1. In5AlN6 (No. 156), neutral N vacancy (V_N) (site 1 of 6), 36-atom simulation cell: PBE average outward breathing displacement of the defect's nearest neighbours 0.170 Å, maximum displacement of a host atom from its unrelaxed position 0.365 Å
2. ordered Ba0.5Sr0.5O (No. 166): HSE06@PBE calculated minimum direct band gap 4.201 eV
3. CuNiTe2, (10-10)-cut slab, approximately 7 Å thick: PW91 DOS near E_F (about ±0.2 eV) 0.854 states/eV per atom
4. NiAs-type NiSb, (10-10)-oriented surface, 13.8 Å thick film: PBE vacuum work function 4.53 eV
5. ZnGeP2 (No. 115), neutral Zn vacancy (V_Zn), pure-element reservoirs, 32-atom supercell: r2SCAN formation energy 3.03 eV
6. Sn2S2SeTe (No. 156), As at the S position (As_S) (site 1 of 2), 25% As-doped: revPBE+D3(BJ) DOS near E_F (about ±0.4 eV) 0.421 states/eV per atom
7. IrCoNiSi6 (I4mm), (100) surface, 5.8 Å film: PBE DOS near E_F (about ±0.2 eV) 0.400 states/eV per atom
8. InTe (No. 194): LDA (remark: doubtful: the gap is so narrow that the bands may be inverted) CBM effective mass 0.05 m_e; vs experiment: InTe (tetragonal, I4/mcm): electron mass = 0.09 m_e
9. In8Te3Se3S2 (P3m1), Si substituting for In (site 4 of 8), 4.17% Si: PBE+D3 calculated ε(lowest unoccupied) − ε(highest occupied) 0.000 eV
10. MoS2, Fe substituting for Mo in a sheet, 25% Fe: rSCAN total spin moment m_s of the cell 2 μ_B, maximum spin magnetic moment on a single atom 2.246 μ_B
11. Th2CeO6 (No. 71), (001)-oriented surface, 11.7 Å thick film: r²SCAN+D4 E_vac − E_VBM 4.66 eV
12. α-PbF2, (010)-oriented surface, 7.8 Å thick film: HSE06 electron affinity (EA) 2.00 eV
13. cristobalite-like GeSe2 (No. 122): PBEsol unit-cell parameter a 5.761 Å, unit cell dimension c 9.643 Å; vs experiment: a = 5.731, c = 9.691 Å (powder X-ray diffraction)
14. WVS4 (No. 187): WC DOS near E_F (about ±0.4 eV) 0.352 states/eV per atom, spin polarisation in the vicinity of the Fermi level -11.83 %, maximum spin magnetic moment on a single atom 0.435 μ_B
15. ordered TiGe0.5Si1.5 (No. 3), Bi at the Ge position (Bi_Ge) (site 1 of 2), sublattice concentration 1/6: PBEsol energy of substitution 1.95 eV
16. ordered TiGe0.75Si1.25 (No. 5): r2SCAN unit-cell parameter a 4.870 Å, lattice parameter b 8.384 Å, unit cell dimension c 8.616 Å, lattice parameter β (conventional cell) 90.02 degrees